Computed values

## rhombohedral PtTe [R$\bar{3}$m], +2.4% strain along [1$\bar{1}$00], no Poisson relaxation
N12-SX results
density of states within about 0.2 eV of the Fermi energy: 0.377 states/eV per atom
Fermi-surface average of v$_F$: 9.277 10⁵ m/s

## trigonal AlPd$_2$Mg$_6$ [P$\bar{3}$m1]
hybrid DFT (HSE06) results
density of states within about 0.2 eV of the Fermi energy: 0.232 states/eV per atom

## tetragonal WTa$_2$ [I4/mmm]
HSE12s results
density of states within about 0.2 eV of the Fermi energy: 0.771 states/eV per atom
Fermi-surface average of v$_F$: 6.179 10⁵ m/s

## CaAg2Ge [R-3m]
DFT (LDA) results
density of states within about 0.2 eV of the Fermi energy: 0.269 states/eV per atom
Fermi-surface average of v$_F$: 7.446 10⁵ m/s

## orthorhombic Mo$_4$TaW [Cmmm]
hybrid DFT (HSE06) results
density of states within about 0.2 eV of the Fermi energy: 0.379 states/eV per atom

## T′-phase lanthanum cuprate
DFT (LDA) results
density of states within about 0.2 eV of the Fermi energy: 0.181 states/eV per atom

## cubic SnPd$_2$Hf [Fm$\bar{3}$m], fixed LiPd$_2$Sn cell
DFT (r2SCAN) results
density of states within about 0.2 eV of the Fermi energy: 0.346 states/eV per atom
Fermi-surface average of v$_F$: 5.673 10⁵ m/s

## tetragonal AlNiGe [P4/nmm]
DFT-PBEsol results
density of states within about 0.2 eV of the Fermi energy: 0.349 states/eV per atom
G$_{Hill}$: 61.19 GPa
aggregate Young's modulus Y (VRH): 158.3 GPa
second-order elastic constant C$_{11}$: 203.0 GPa
second-order elastic constant C$_{12}$: 69.29 GPa
second-order elastic constant C$_{13}$: 84.89 GPa

## tetragonal AlRhNi$_2$ [P4/mmm]
r2SCAN+rVV10 results
density of states within about 0.2 eV of the Fermi energy: 0.719 states/eV per atom
Fermi-surface average of v$_F$: 3.605 10⁵ m/s
spin polarization near the Fermi level: -24.70 %
maximum spin magnetic moment on a single atom: 0.531 μ_B

## CuMnAs [P4/nmm], -3% biaxial strain in the (001) plane, other dimensions held
BLYP results
remark: not the ground state
density of states within about 0.2 eV of the Fermi energy: 0.709 states/eV per atom
spin polarization near the Fermi level: -17.38 %
maximum spin magnetic moment on a single atom: 2.186 μ_B
experiment: CuMnAs (tetragonal Cu2Sb type, P4/nmm): ordered moment 3.6 μB (film, for Mn, 300 K, neutron diffraction)

## beta-CuPd, under 12 GPa pressure
DFT (LDA) results
density of states within about 0.2 eV of the Fermi energy: 0.934 states/eV per atom
Fermi-surface average of v$_F$: 3.284 10⁵ m/s

## hexagonal AlPdTi [P6$_3$/mmc], biaxially strained by -1% in the (0001) plane
DFT (r2SCAN) results
density of states within about 0.2 eV of the Fermi energy: 0.724 states/eV per atom
energy relative to the unstrained structure: 2.299 meV per atom
mean in-plane normal stress in the tension-positive convention: -2.547 GPa